Within PET-OMat-S (machine-learned potential), Ti3V3C2N4 (space group C2/m) (-1.2% (001) biaxial strain) is found to have an energy relative to the unstrained cell of 4.862 meV/atom and a mean in-plane stress, positive in tension of -7.038 GPa.
Within HSE06@PBE, MgZn5S6 (space group Cm) is found to have a computed band gap of 3.3 eV.
As measured, unstrained Ni3Fe (Cu3Au type, Pm-3m) has a saturation moment per atom of 1.2 μB (ordered, approximate). Ni3Fe (space group R-3m) (-1.2% uniaxial strain along [0001]) was studied in DFT-PBEsol, where its net moment equals 1.1 μB per atom.
Si3GeSn2 (space group Imm2) (ε_[001] = +1.6%, uniaxial) was studied in WC, where its density of states within about 0.2 eV of the Fermi level equals 0.106 states/eV per atom.
Within PET-OMat-S (machine-learned potential), Sc2In3BN6 (space group Cm) (remark: without LO-TO splitting) is found to have a top optical phonon of 1169 cm⁻¹.
As measured, YCu5 (P6/mmm) has a volume of 14.76 Å³/atom (diffraction). Within SevenNet-0 (machine-learned potential), CaCu5-type YCu5 (space group P6/mmm) is found to have a volume of 15 Å³ per atom.
Experimentally, InN (wurtzite, P63mc) at ambient pressure has a bulk modulus of 139 GPa (from measured elastic constants). wurtzite indium mononitride (external pressure of 3 GPa) was studied in PET-OMat-S (machine-learned potential), where its bulk modulus equals 135 GPa.
Within DFT-PBE, ordered Sn0.5Si0.5O2 (space group Pmn21) (-1.2% (001) biaxial strain) is found to have a computed band gap of 1.8 eV.
Within MACE-MPA-0 (machine-learned potential), Cu2GaAlO4 (space group C2/m) is found to have a shear modulus (Hill average) of 62.91 GPa, a Young's modulus (Hill average) of 165.3 GPa, a Poisson's ratio (Hill average) of 0.314, a longitudinal speed of sound in a polycrystal of 6.505 km/s, a transverse speed of sound in a polycrystal of 3.387 km/s and an elastic Debye temperature of 509.0 K.
Within DFT-PBEsol, Zr4VCr2N7 (space group C2/m) is found to have an energy of formation of -1.3 eV per atom.
Within DFT-r2SCAN, BiFeO3 (space group R3m) (remark: doubtful: it includes the strain energy of another functional's geometry) is found to have an energy of formation of -1.4 eV per atom.
Within SevenNet-l3i5 (machine-learned potential), Co6TiSiGe5 (space group P6mm) is found to have an energy of formation of -0.4 eV per atom.
Within DFT-PBE, MoNb5N6 (space group Cmmm) is found to have an energy of formation of -0.8 eV per atom.
TiGaCl6 (space group R3) was studied in rVV10 (remark: doubtful), where its lattice constant c equals 17.17 Å.
ordered CdTe0.75Se0.25 (space group P-43m) was studied in Stillinger-Weber (force field), where its shear modulus (Hill average) equals 22.01 GPa, its Young's modulus (Hill average) equals 56.79 GPa, its elastic constant C11 equals 68.23 GPa, its elastic constant C12 equals 33.50 GPa, its elastic constant C44 equals 25.79 GPa and its Poisson's ratio (Hill average) equals 0.290.
CdNiCl4 (space group C2/m) was studied in LDA (VWN)+U, where its largest spin moment on one atom equals 1.717 μB.
Within r²SCAN+D3(BJ), TaPtSe4 (space group P2/m) is found to have a density of 8.444 g/cm³, a mean distance to the nearest neighbour of 2.546 Å, a lattice constant a of 5.958 Å, a lattice constant b of 3.640 Å, a lattice constant c of 6.274 Å and a β of the conventional cell of 90.23 °.
Be3Cd4SeTe6 (space group Cm) was studied in PET-MAD-S 1.6 (machine-learned potential) (remark: without LO-TO splitting), where its top optical phonon equals 464 cm⁻¹.
Within DFT-PBE, ordered Hf0.25Ti0.75O2 (space group Cm) (-1% (100) biaxial strain) is found to have a volume of 13 Å³ per atom.
In experiments on unstrained TiCu (P4/nmm), the volume is 14.22 Å³/atom (diffraction). Within DFT-PBE, gamma-TiCu (ε_[100] = +0.8%, uniaxial) is found to have a volume of 15 Å³ per atom.
Within DFT-PBEsol, Ge2AlTaO6 (space group P4/mmm) is found to have a lowest optical phonon at the zone centre (negative if imaginary) of -220.3 cm⁻¹.
When LiCoO2 (R-3m) is measured, the highest zone-centre phonon is 595 cm⁻¹ (rhombohedral layered, Raman spectroscopy). Within PBE+U, layered lithium cobalt dioxide (space group R-3m) (remark: without LO-TO splitting) is found to have a top optical phonon of 589 cm⁻¹.
cubic perovskite barium hafnium sulfide was studied in GW (G₀W₀@PBE), where its computed smallest direct gap equals 1.791 eV.
Zr3V2CN4 (space group R-3m) was studied in DFT (LDA), where its volume equals 10 Å³ per atom.
Within LAK, TiSnS3Te (space group P3m1) (+1% (0001) biaxial strain) (remark: doubtful) is found to have a density of states within about 0.2 eV of the Fermi level of 0.126 states/eV per atom.
Within DFT-PBEsol, NbW3S8 (space group P-6m2) (ε_[0001] = +2%, uniaxial) is found to have a density of states within about 0.4 eV of the Fermi level of 0.188 states/eV per atom.
In experiments on CdS (P63mc), the hole mass is 0.8 m_e (300 K). zinc-blende CdS (space group F-43m) was studied in DFT (LDA), where its hole mass (harmonic mean over directions) equals 0.235 m_e.
Within Tersoff (force field), Ge7Si (space group Pmm2) (+1.5% biaxial strain in the (100) plane) is found to have an energy relative to the unstrained cell of 5.403 meV/atom and a mean in-plane stress, positive in tension of 2.537 GPa.
When LiInO2 (I41/amd) is measured, the optical gap is 4.0 eV (from a Tauc plot, at an unstated temperature, by diffuse reflectance, on a powder). Within TPSS, lithium indate (LiInO2) (space group P4/mmm) (initial symmetry P4mm) is found to have a computed band gap of 0.0 eV.
When PbTe (Fm-3m) is measured, the shear modulus is 22.6 GPa, the Young's modulus is 54.1 GPa (300 K, ultrasonic pulse-echo), the C11 is 105.3 GPa (altaite, 298 K), the C12 is 7.64 GPa (altaite, 298 K), the C44 is 13 GPa (rock salt, 300 K) and the Poisson's ratio is 0.256 (isotropic average of measured elastic constants). Within PET-OMat-S (machine-learned potential), rock-salt lead monotelluride (space group Fm-3m) is found to have a shear modulus (Hill average) of 17.68 GPa, a Young's modulus (Hill average) of 45.80 GPa, an elastic constant C11 of 90.25 GPa, an elastic constant C12 of 10.86 GPa, an elastic constant C44 of 9.57 GPa and a Poisson's ratio (Hill average) of 0.295.
Within DFT-PBEsol, WTi3O8 (space group Cmmm) (remark: doubtful) is found to have a density of states within about 0.4 eV of the Fermi level of 0.507 states/eV per atom.
Hf2SSe2Te (space group P3m1) was studied in rSCAN, where its density of states within about 0.2 eV of the Fermi level equals 0.280 states/eV per atom.